At the PET-MAD-S 1.6 (machine-learned potential) level, wurtzite zinc(II) sulfide ((0001) plane strained biaxially by +1%) shows a volume of 19.9 Å³/atom. As measured, unstrained ZnS (P63mc) has a volume of 19.81 Å³/atom (diffraction).

According to DFT-PBEsol, 3R-calcium digermanide has a density of states within about 0.2 eV of the Fermi level of 0.182 states/eV per atom, a mean Fermi velocity of 4.603 10⁵ m/s and an energy relative to the P63mc structure of -1.45 meV/atom.